Calculated properties

HSE06 predicts that Sr<sub>2</sub>Mo<sub>2</sub>O<sub>5</sub>N (#47) has a calculated E<sub>gap</sub> of 0.00 eV.
HSE06 gives MnV<sub>2</sub>(PO<sub>4</sub>)<sub>3</sub> (#15) a calculated E<sub>gap</sub> of 0.00 eV.
HSE06 gives YPdAs (yttrium palladium arsenide) (#189) a calculated E<sub>gap</sub> of 0.00 eV.
r2SCAN predicts that intermetallic Sc<sub>4</sub>RuZn (#123) has a calculated E<sub>gap</sub> of 0.00 eV.
r2SCAN gives Hf<sub>4</sub>SiN<sub>2</sub> (#63) a calculated E<sub>gap</sub> of 0.00 eV.
r2SCAN gives CuV<sub>3</sub>(PO<sub>4</sub>)<sub>6</sub> (#146) a calculated E<sub>gap</sub> of 1.34 eV.
HSE06 predicts that Rb<sub>2</sub>NiRh<sub>3</sub>F<sub>12</sub> (rubidium nickel rhodium fluoride) (#166) has a calculated E<sub>gap</sub> of 0.00 eV.
r²SCAN+rVV10 gives aluminum monotelluride (AlTe) (#166) a calculated E<sub>gap</sub> of 1.22 eV.
HSE06 gives AgAlSi<sub>3</sub>O<sub>8</sub> (#2) a calculated E<sub>gap</sub> of 4.85 eV.
r2SCAN predicts that intermetallic SrPt<sub>3</sub>Al<sub>9</sub> (#155) has a calculated E<sub>gap</sub> of 0.00 eV.
r²SCAN+U predicts that Ag2NiInF8 (P2/m) has a calculated E<sub>gap</sub> of 0.00 eV.
r2SCAN gives Rh<sub>5</sub>Ge<sub>7</sub> (rhodium germanide) (#107) a calculated E<sub>gap</sub> of 0.00 eV.
HSE06 gives LaNiHf<sub>2</sub>N<sub>4</sub> (lanthanum nickel hafnium nitride) (#63) a calculated E<sub>gap</sub> of 0.21 eV.
r²SCAN+rVV10 predicts that Cs<sub>3</sub>AcO<sub>3</sub> (cesium actinium oxide) (#74) has a calculated E<sub>gap</sub> of 1.55 eV.
HSE06 gives CsK<sub>2</sub>Cu<sub>2</sub>F<sub>7</sub> (cesium potassium copper fluoride) (#139) a calculated E<sub>gap</sub> of 2.75 eV.
HSE06 gives CuMnTiS<sub>4</sub> (copper manganese titanium sulfide) (#74) a calculated E<sub>gap</sub> of 0.00 eV.
r2SCAN gives thulium nickel borocarbide (I4/mmm) (remark: 4f levels left out) a calculated E<sub>gap</sub> of 0.00 eV. Experimentally, TmNi2B2C (I4/mmm) has a band gap of 0 eV (a metal, no gap).
r2SCAN gives intermetallic SrPtCd (#62) a calculated E<sub>gap</sub> of 0.00 eV.
HSE06 predicts that LaSiBO<sub>5</sub> (#152) has a calculated E<sub>gap</sub> of 7.10 eV.
HSE06 gives NiGeSe (#14) a calculated E<sub>gap</sub> of 0.00 eV.
HSE06 predicts that LiGaSeS (Cc) has a calculated E<sub>gap</sub> of 3.62 eV.
HSE06 gives SrZrV<sub>2</sub>O<sub>8</sub> (strontium zirconium vanadium oxide) (#164) a calculated E<sub>gap</sub> of 4.56 eV.
r2SCAN predicts that Sr<sub>3</sub>Ta<sub>2</sub>O<sub>8</sub> (strontium tantalum oxide) (#15) has a calculated E<sub>gap</sub> of 4.46 eV.
r²SCAN+rVV10 gives La<sub>5</sub>InTe<sub>4</sub> (lanthanum indium telluride) (#87) a calculated E<sub>gap</sub> of 0.00 eV.